{"compound": "lead titanium tin oxide Pb2TiSnO6", "space_group": "#123", "method": "PW91", "computed bandgap energy [eV]": 1.8}
{"compound": "theta-aluminium oxide", "space_group": "#12", "system": "biaxially strained by +2% in the (001) plane", "method": "DFT (PBEsol)", "distance from O to its farthest first-shell neighbor [Å]": 2.030, "relative change in the (001) interplanar spacing [%]": -0.993}
{"compound": "ordered Hf0.75Ti0.25W2", "space_group": "#160", "system": "-1.6% [0001] uniaxial strain", "method": "DFT (PBEsol)", "computed bandgap energy [eV]": 0.0}
{"compound": "intermetallic Ir2Co5Ni", "space_group": "#12", "system": "+0.8% [100] uniaxial strain", "method": "DFT (PBEsol)", "volume [A^3/atom]": 12}
{"compound": "HfZrO4", "space_group": "P-4m2", "system": "at 12 GPa", "method": "MS2", "computed bandgap energy [eV]": 4.6}
{"compound": "Co3Sn2S2", "space_group": "R-3m", "system": "-1% biaxial strain in the (0001) plane", "method": "DFT (PBE)", "volume [A^3/atom]": 16, "observed": "unstrained Co3Sn2S2 (R-3m): volume 15.54 Å³/atom (diffraction)"}
{"compound": "intermetallic NbVGa6", "space_group": "#12", "method": "MACE-MPA-0 (machine-learned potential)", "frequency of the lowest Γ-point optical mode (negative values denote imaginary frequencies) [cm-1]": 85.23}
{"compound": "MoS2Te2W", "space_group": "#156", "system": "+4.5% biaxial (0001) strain at constant perpendicular cell length", "method": "PBE+D3(BJ)", "frequency of the lowest Γ-point optical mode (negative values denote imaginary frequencies) [cm-1]": 25.22}
{"compound": "Co2Al5", "space_group": "C2/m", "method": "DFT-LDA", "N(E) within ~0.2 eV of E_F [states/eV per atom]": 0.409}
{"compound": "intermetallic NbRu2Al", "space_group": "#123", "system": "shear strain of +4.5% between the [110] and [001] directions", "method": "PET-OMAD-S (machine-learned potential)", "strain energy per atom [meV per atom]": 9.605, "stress in shear [GPa]": 4.779}
{"compound": "hexagonal lanthanum(III) oxide", "system": "biaxially strained by +1.5% in the (10-10) plane", "method": "r2SCAN+D4", "strain energy per atom [meV per atom]": 2.355, "⟨σ_∥⟩ (tension positive) [GPa]": 1.709}
{"compound": "cesium niobium tungsten oxide CsNbWO6", "space_group": "#74", "system": "biaxially strained by +1.5% in the (100) plane", "method": "PET-OMat-S (machine-learned potential)", "volume [A^3/atom]": 17}
{"compound": "indium gallium aluminum phosphide In2GaAl3P6", "space_group": "#115", "system": "biaxially strained by -2% in the (110) plane", "method": "optB88-vdW", "remark": "doubtful", "average electron effective mass [mₑ]": 0.31}
{"compound": "aluminum orthotantalate (AlTaO4)", "space_group": "#65", "method": "DFT (PBE)", "formation energy per atom [eV per atom]": -2.9}
{"compound": "PdCoNi", "space_group": "P-6m2", "method": "DFT (PBE)", "N(E) within ~0.2 eV of E_F [states/eV per atom]": 1.300, "mean Fermi velocity ⟨v_F⟩ [10⁵ m/s]": 2.123, "degree of spin polarisation around E_F [%]": -78.64, "largest atomic spin magnetic moment [Bohr magnetons]": 1.949}
{"compound": "NbS3TeW", "space_group": "#156", "system": "biaxially strained by +2.4% in the (0001) plane", "method": "DFT-LDA", "N(E) within ~0.2 eV of E_F [states/eV per atom]": 0.788}
{"compound": "Ba2InO6P", "space_group": "#123", "method": "DFT (PBE)", "calculated density [g/cm^3]": 6.215, "nearest-neighbor distance averaged over all atoms [Å]": 2.072, "lattice parameter along the a axis [Å]": 4.127, "cell parameter along the c axis [Å]": 8.100, "mean distance d_avg of the 2 nearest atoms from the P site [Å]": 1.574}
{"compound": "manganese(II) chromite (MnCr2O4)", "space_group": "#216", "system": "biaxially strained by +2% in the (001) plane", "method": "PBEsol+U", "largest atomic spin magnetic moment [Bohr magnetons]": 4.567}
{"compound": "Sc2BaSnO6", "space_group": "R3", "method": "HSE06 hybrid DFT", "computed bandgap energy [eV]": 4.4}
{"compound": "intermetallic TiTaRu2", "space_group": "#10", "method": "DFT-LDA", "N(E) within ~0.2 eV of E_F [states/eV per atom]": 0.878, "mean Fermi velocity ⟨v_F⟩ [10⁵ m/s]": 4.886}
{"compound": "LaAlO3", "space_group": "I4/mcm", "system": "+2% biaxial strain in the (001) plane", "method": "PET-MAD-S 1.6+D3(BJ) (machine-learned potential)", "volume [A^3/atom]": 11, "observed": "unstrained LaAlO3 (Pm-3m): volume 11.08 Å³/atom (diffraction)"}
{"compound": "SnS2", "system": "sheet, +1.6% uniaxial strain along a shortest lattice vector", "method": "HSE06@PBE", "ionization potential [eV]": 7.4}
{"compound": "strontium zirconium telluride SrZrTe6", "system": "2D sheet", "method": "r2SCAN meta-GGA", "remark": "doubtful", "E_vac − E_F [eV]": 4.3}
{"compound": "intermetallic Ni2In3", "space_group": "#12", "system": "under an applied pressure of 0.5 GPa", "method": "DFT (PBEsol)", "computed bandgap energy [eV]": 0.0}
{"compound": "GeHf2P4Zn", "space_group": "#82", "method": "DFT (PBEsol)", "N(E) within ~0.2 eV of E_F [states/eV per atom]": 0.357}
{"compound": "α-potassium tetrahydridoborate", "space_group": "#216", "system": "-1% [110] uniaxial strain", "method": "DFT (PBE)", "volume [A^3/atom]": 13, "observed": "unstrained KBH4 (P42/nmc): volume 12.01 Å³/atom (diffraction)"}
{"compound": "FeSi-type GeRu", "system": "biaxially strained by +3% in the (001) plane", "method": "PET-OMat-S (machine-learned potential)", "volume [A^3/atom]": 15}
{"compound": "Cl3P3Pb2Ti2", "space_group": "#187", "system": "under an applied pressure of 1.5 GPa", "method": "r2SCAN meta-GGA", "N(E) within ~0.2 eV of E_F [states/eV per atom]": 0.307}
{"compound": "zinc telluride (ZnTe)", "space_group": "#186", "method": "PBE+D3(BJ)", "volume [A^3/atom]": 29, "observed": "ZnTe (F-43m): volume 28.08 Å³/atom (diffraction)"}
{"compound": "intermetallic Au4InBi", "space_group": "#146", "system": "biaxially strained by -1.5% in the (0001) plane", "method": "DFT (PBEsol)", "remark": "doubtful", "strain energy per atom [meV per atom]": 3.963}
{"compound": "Mg2Cd3Zn3O8", "space_group": "P3m1", "system": "+2.4% biaxial strain in the (11-20) plane, other dimensions held", "method": "DFT (PBEsol)", "nearest-neighbor distance averaged over all atoms [Å]": 2.034, "shortest bond length from Cd to its first coordination sphere [Å]": 2.176, "distance from Cd to its farthest first-shell neighbor [Å]": 2.249}
{"compound": "molybdenum monophosphide (MoP)", "space_group": "#187", "system": "-3% strain along [11-20], no Poisson relaxation", "method": "MACE-MPA-0 (machine-learned potential)", "frequency of the lowest Γ-point optical mode (negative values denote imaginary frequencies) [cm-1]": 221.1}